DFT results

compound, symmetry, case, method, remark, result, measured
W2PtS4Se2, Cm, -, PBE+D3(BJ), -, E_f -0.5 eV per atom, -
AlInSb2, "Ima2, no. 46", -, PBE+D3, -, E_f -0.1 eV per atom, -
InAl3O6, "R32, no. 155", under biaxial strain of -1% in the (0001) plane, PBEsol, -, strain energy per atom 3.126 meV/atom; average of the two in-plane principal stresses (tension taken as positive) -5.110 GPa, -
Sn3GeO8, "C2/m, no. 12", uniaxial strain ε = -0.8% along [010], PBEsol, -, length of lattice vector a 9.340 Å; b lattice parameter 6.228 Å; c 4.725 Å; density ρ 6.728 g/cm³; average nearest-neighbour interatomic distance 1.966 Å; shortest Sn–X distance (X in the first shell) 2.025 Å, -
Ca4ZrCr3O12, "Cmmm, no. 65", -, r2SCAN, -, maximum local spin moment 2.060 μ_B, -
WSn2, P6422, -, MACE-MPA-0 (machine-learned potential), -, cell volume per atom 19 Å^3/atom, -
Sn2NP, "R-3m, no. 166", -, rev-vdW-DF2, -, cell volume per atom 19 Å^3/atom, -
CuAgCr2Ti2S8, "Imm2, no. 44", -, CHGNet 0.3.0 (machine-learned potential), -, cell volume per atom 18 Å^3/atom, -
Ca2OCl2, Cmmm, -, mBJ, -, directionally averaged hole effective mass (harmonic mean) 2.304 m₀, -
Mn2Fe5Co, "Amm2, no. 38", -, PBEsol, -, electronic density of states near the Fermi level (within about 0.2 eV) 1.181 states/eV per atom; DOS spin polarization near EF 36.29 %; maximum local spin moment 2.149 μ_B, -
TiWZn6, "P4/mmm, no. 123", under biaxial strain of +2% in the (001) plane, LDA, -, electronic density of states near the Fermi level (within about 0.2 eV) 0.370 states/eV per atom; strain energy per atom 7.003 meV/atom; average of the two in-plane principal stresses (tension taken as positive) 4.224 GPa, -
K2SnGeCl6, Pm, "+1.5% biaxial strain in the (100) plane, other dimensions held", LAK, -, strain energy per atom 0.890 meV/atom; average of the two in-plane principal stresses (tension taken as positive) 0.421 GPa, -
GeSi3C4, "P3m1, no. 156", using the PbSi3C4 cell parameters, PET-OMAD-S (machine-learned potential), without LO-TO splitting, ω_max(Γ) 756 cm⁻¹, -
L21 VFe2Al, -, -, HSEsol, -, calculated band gap 1.1 eV, -
Sr5Bi3, "P63/mcm, no. 193", "uniaxial [1-100] strain of +2.25%, laterally clamped", PBEsol, -, average nearest-neighbour interatomic distance 3.374 Å; shortest Bi–X distance (X in the first shell) 3.320 Å; maximum first-shell bond length around bismuth 4.287 Å, -
Bi2Te3, -, "sheet, -1% biaxial strain in its plane", PBE, -, electron affinity (EA) 4.4 eV, -
InAlBi2, "Amm2, no. 38", -, MACE-MPA-0 (machine-learned potential), -, cell volume per atom 29 Å^3/atom, -
Na2CdSiO4, "C2221, no. 20", -, LDA, -, calculated lowest direct band-gap energy E_dir 2.430 eV, -
TaVO5, "P21/m, no. 11", -, PET-OMat-S (machine-learned potential), -, cell volume per atom 13 Å^3/atom, TaVO5 (Pnma): volume = 16.19 Å³/atom (diffraction)
BaPb2As2O8, "P1, no. 1", under biaxial strain of +2% in the (010) plane, GLLB-SC, -, directionally averaged hole effective mass (harmonic mean) 1.759 m₀, -
TaNbN2, "Imm2, no. 44", -, PET-OMat-S (machine-learned potential), -, E_f -1.2 eV per atom, -
hcp Au, "P63/mmc, no. 194", under biaxial strain of +1.6% in the (11-20) plane, EAM (force field), without LO-TO splitting, ω_max(Γ) 117 cm⁻¹, -
CuCrTe2, "P-3m1, no. 164", -, vdW-DF-cx, -, net magnetization 0.8 μB/atom, -
wurtzite GaP, -, -, WC, -, polycrystalline transverse sound velocity 3.496 km/s; Debye temperature from elastic constants 422.1 K, "GaP (F-43m): transverse speed of sound = 3.75 km/s; GaP (zincblende, F-43m): Debye temperature = 445 K"